First-principles data

compound; space group; functional; remark; result; measured
orthorhombic LaRhO3; -; SCAN; -; "lattice constant a 5.718 Å; unit-cell edge length b 7.891 Å; c lattice constant 5.522 Å"; a = 5.7, b = 7.897, c = 5.524 Å (294 K, diffraction, on the paper's own axes)
Ni31Si12; P321, no. 150; AM05; -; "lattice constant a 6.589 Å; c lattice constant 12.108 Å"; a = 6.671 Å (trigonal P321, diffraction)
Pb3Bi2S6; Cmcm; BEEF-vdW; -; "lattice constant a 4.161 Å; unit-cell edge length b 13.743 Å; c lattice constant 21.040 Å"; a = 4.09, b = 13.58, c = 20.51 Å (diffraction, on the paper's own axes)
U3Si; I4/mcm, no. 140; PBE0; -; "lattice constant a 5.892 Å; c lattice constant 8.592 Å"; a = 6.029, c = 8.687 Å (D0c type)
wurtzite GaN; P63mc, no. 186; DFT-LDA; -; "lattice constant a 3.152 Å; c lattice constant 5.138 Å"; a = 3.189, c = 5.186 Å (wurtzite, quoted experimental value)
NaYTe4O10; P42/nbc, no. 133; B3LYP; -; "lattice constant a 9.111 Å; c lattice constant 13.706 Å"; a = 8.934, c = 13.485 Å (298 K, diffraction)
rhombohedral perovskite CsGeBr3; -; r2SCANh; -; "lattice constant a 7.967 Å; c lattice constant 10.168 Å"; a = 7.905, c = 9.976 Å (powder X-ray diffraction)
L10 FePt; -; vdW-DF-cx; -; "lattice constant a 2.723 Å; c lattice constant 3.634 Å"; a = 2.722, c = 3.7 Å (diffraction)
CsTmZnTe3; Cmcm; RPBE; -; "lattice constant a 4.485 Å; unit-cell edge length b 17.924 Å; c lattice constant 11.837 Å"; a = 4.347, b = 16.712, c = 11.516 Å (153 K, diffraction, on the paper's own axes)
pyrite-type RuS2; Pa-3, no. 205; LAK; -; lattice constant a 5.731 Å; a = 5.59 Å (pyrite)
BaSm2ZnO5; Pnma, no. 62; r²SCAN; -; "lattice constant a 12.556 Å; unit-cell edge length b 5.808 Å; c lattice constant 7.204 Å"; a = 7.204, b = 12.588, c = 5.812 Å (orthorhombic green phase (BaY2CuO5 type), (Pbnm setting, x-ray powder Rietveld refinement, on the paper's own axes)
Rb2AgVS4; Fddd, no. 70; r2SCAN+D4; -; "lattice constant a 5.799 Å; unit-cell edge length b 13.360 Å; c lattice constant 23.059 Å"; a = 5.82, b = 13.359, c = 23.184 Å (diffraction, on the paper's own axes)
cubic KNbO3; -; RPBE; -; lattice constant a 4.058 Å; a = 4.01 Å (perovskite)
beta-LiGaO2; -; GGA-PBE; -; "lattice constant a 5.465 Å; unit-cell edge length b 6.440 Å; c lattice constant 5.088 Å"; a = 5.406, c = 5.013 Å (on the paper's own axes)
olivine-type Cd2GeO4; Pnma, no. 62; optB88-vdW; -; "lattice constant a 11.239 Å; unit-cell edge length b 6.643 Å; c lattice constant 5.265 Å"; a = 11.12, b = 6.57, c = 5.19 Å (diffraction, on the paper's own axes)
Ba3Sr2Ti5O15; C2/m, no. 12; PBE+D3; -; "lattice constant a 16.790 Å; unit-cell edge length b 5.602 Å; c lattice constant 6.861 Å; interaxial angle β 105.80 degrees"; -
alpha-CsPbCl3; -; vdW-DF-cx; -; lattice constant a 5.642 Å; a = 5.605 Å (cubic)
AuSe; C2/m, no. 12; RPBE; it relaxed far from the starting structure; "lattice constant a 13.489 Å; unit-cell edge length b 3.778 Å; c lattice constant 6.531 Å; interaxial angle β 96.14 degrees"; a = 8.355, b = 3.663, c = 6.262 Å (X-ray diffraction, on the paper's own axes)
MoI2; Cmce, no. 64; vdW-DF-cx; -; "lattice constant a 15.751 Å; unit-cell edge length b 12.546 Å; c lattice constant 12.530 Å"; a = 15.803, b = 12.562, c = 12.562 Å (diffraction, on the paper's own axes)
skutterudite RhSb3; -; r2SCAN+rVV10; -; lattice constant a 9.276 Å; a = 9.232 Å (skutterudite, 298 K)
rock salt CsF; -; r2SCAN+D3; -; lattice constant a 5.981 Å; a = 6.01 Å (cF8)
Rh2Si; Pnma; r²SCAN; -; "lattice constant a 5.464 Å; unit-cell edge length b 3.923 Å; c lattice constant 7.359 Å"; a = 5.41, b = 3.93, c = 7.38 Å (X-ray diffraction, on the paper's own axes)
B3 BeS; -; HSE; -; lattice constant a 4.863 Å; a = 4.86 Å (sphalerite, powder)
pyrochlore Y2Ti2O7; Fd-3m; GGA-PBEsol; -; lattice constant a 10.048 Å; a = 10.095 Å (pyrochlore, X-ray diffraction)